DFT results

We ran DFT (PBE) on ZnHgSeTe (space group No. 25) and found that its unit-cell edge length a is 4.354 Å, its b-axis length is 4.406 Å, its c-axis lattice parameter is 6.247 Å, its calculated density is 6.547 g/cm3 and its ⟨d_NN⟩ is 2.620 Å.
When wurtzite GaP (space group P63mc) (+1% biaxial strain in the (0001) plane) is calculated with DFT (PBE), the unit-cell edge length a is 3.919 Å, the c-axis lattice parameter is 6.372 Å, the calculated density is 3.946 g/cm3, the ⟨d_NN⟩ is 2.395 Å, the shortest bond length from Ga to its first coordination sphere is 2.395 Å and the longest center-to-vertex distance in the Ga coordination polyhedron is 2.397 Å. Measurements on GaP (P63mc) find a = 3.842, c = 6.335 Å (nanostructure, synchrotron X-ray diffraction). Measurements on unstrained GaP (zincblende, F-43m) find a density of 4.13 g/cm³ (300 K).
We ran DFT (PBE) on NaCrSe2 (space group No. 166) and found that its unit-cell edge length a is 3.778 Å, its c-axis lattice parameter is 20.48 Å, its calculated density is 4.584 g/cm3 and its ⟨d_NN⟩ is 2.676 Å. In experiments on it, a = 3.708 Å (α-NaFeO2 type, hexagonal axes).
We ran DFT (PBE) on Cd2SeTe (space group No. 156) and found that its unit-cell edge length a is 4.535 Å, its c-axis lattice parameter is 14.81 Å, its calculated density is 5.430 g/cm3, its ⟨d_NN⟩ is 2.747 Å and its d_min(Cd–any atom) is 2.687 Å.
When Ba4Cd3Cr2As6 (space group Cmcm) is calculated with DFT (PBE), the unit-cell edge length a is 4.687 Å, the b-axis length is 20.50 Å and the c-axis lattice parameter is 17.29 Å.
When KZnP (space group No. 194) (-1% biaxial strain in the (0001) plane) is calculated with DFT (PBE), the unit-cell edge length a is 4.053 Å, the c-axis lattice parameter is 10.27 Å, the calculated density is 3.079 g/cm3, the ⟨d_NN⟩ is 2.718 Å, the shortest bond length from K to its first coordination sphere is 3.474 Å and the longest center-to-vertex distance in the K coordination polyhedron is 3.474 Å. Measurements on unstrained KZnP (P63/mmc) find a = 4.09, c = 10.14 Å (diffraction).
When BaRuO2Se (space group P4/mmm) (at 15 GPa) is calculated with DFT (PBE), the unit-cell edge length a is 4.083 Å, the c-axis lattice parameter is 4.733 Å, the calculated density is 7.353 g/cm3, the ⟨d_NN⟩ is 2.276 Å and the mean bond length between the Ba site and its 4 nearest neighbours is 2.887 Å.
We ran DFT (PBEsol) on CdSnO3 (space group No. 155) (+0.8% biaxial strain in the (11-20) plane) and found that its unit-cell edge length a is 5.603 Å, its c-axis lattice parameter is 14.53 Å, its calculated density is 7.097 g/cm3, its ⟨d_NN⟩ is 2.116 Å, its shortest bond length from Sn to its first coordination sphere is 2.069 Å and its longest center-to-vertex distance in the Sn coordination polyhedron is 2.139 Å. In the lab, unstrained CdSnO3 (perovskite type, Pnma) shows a density of 7.615 g/cm³ (X-ray cell volume).